Calculated properties

Within MACE-MPA-0 (machine-learned potential), In2GeSiO7 [Cm] (remark: without LO-TO splitting) is found to have a highest Γ-point phonon frequency of 1009 cm^-1. zinc-blende GaP [F-43m] was studied in PBE+D3(BJ), where its hole effective mass (harmonic mean over directions) equals 0.211 mₑ. Measurements on GaP (F-43m) find a hole mass of 0.6 m_e (single value). rhombohedral PbSnAs2 [No. 160] was studied in PET-OMAD-S+D3(BJ) (machine-learned potential), where its second-order elastic constant C11 equals 51.90 GPa, its second-order elastic constant C12 equals 12.71 GPa, its second-order elastic constant C13 equals 2.53 GPa, its second-order elastic constant C33 equals 41.01 GPa and its second-order elastic constant C44 equals -15.24 GPa. tetragonal Hg6S5Se [No. 115] was studied in PBE+D3(BJ) (remark: doubtful), where its modulus of rigidity (Hill average) equals 12.12 GPa, its E_Hill equals 33.88 GPa, its second-order elastic constant C11 equals 77.56 GPa, its second-order elastic constant C12 equals 37.02 GPa, its second-order elastic constant C13 equals 50.60 GPa and its second-order elastic constant C33 equals 62.82 GPa. tetragonal NaNbO3 [P4/mbm] (+2% biaxial strain in the (110) plane) was studied in CHGNet 0.3.0 (machine-learned potential), where its average volume per atom equals 13.0 Å³ per atom. Measurements on unstrained NaNbO3 (Pbcm) find a volume of 11.89 Å³/atom (diffraction). trigonal ordered In0.125Ga0.625Al0.25Te [No. 156] was studied in DFT-LDA (remark: doubtful: it includes the strain energy of another functional's geometry), where its formation energy equals -0.30 eV atom⁻¹. tetragonal FePd2PtNi4 [No. 99] was studied in EAM (force field), where its modulus of rigidity (Hill average) equals 56.88 GPa, its E_Hill equals 153.8 GPa, its second-order elastic constant C11 equals 226.1 GPa, its second-order elastic constant C12 equals 140.3 GPa, its second-order elastic constant C13 equals 158.3 GPa and its second-order elastic constant C33 equals 198.5 GPa. Within DFT-LDA, tetragonal ordered CdS0.5Se0.5 [No. 123] is found to have an average volume per atom of 20.7 Å³ per atom. Within rev-vdW-DF2, rhombohedral ordered Sn0.2Ge0.8S0.2Te0.8 [No. 160] is found to have an electron effective mass m* of 0.26 mₑ. Within DFT (PBEsol), orthorhombic ZnAl4 [No. 68] is found to have a ρ of 3.299 g cm⁻³, a mean NN distance of 2.528 Å, a lattice constant a of 5.631 Å, a b-axis lattice constant of 11.24 Å, a length of lattice vector c of 5.515 Å and an average distance from the Zn site to its 8 nearest neighbors of 2.572 Å. Within DFT-LDA, rhombohedral PbHgTe2 [No. 160] (under biaxial strain of +3.6% in the (0001) plane, other dimensions fixed) is found to have a hole effective mass (harmonic mean over directions) of 0.505 mₑ. Within DFT-LDA, monoclinic SnPtS4 [No. 12] is found to have an electron effective mass m* of 0.39 mₑ. Within MEAM (force field), monoclinic Fe2Ni [No. 12] is found to have a frequency of the lowest Γ-point optical mode (negative values denote imaginary frequencies) of 35.13 cm^-1. Within DFT (PBE), cubic Sr4As3 [No. 220] (remark: without LO-TO splitting) is found to have a highest Γ-point phonon frequency of 146 cm^-1. hexagonal Re3N [No. 187] ((11-20) biaxial strain, ε = +1%) was studied in DFT (PBEsol), where its average volume per atom equals 12.3 Å³ per atom. Within PBE+D3(BJ), tetragonal AlAsS2Se2 [No. 81] is found to have a theoretical bandgap of 1.19 eV.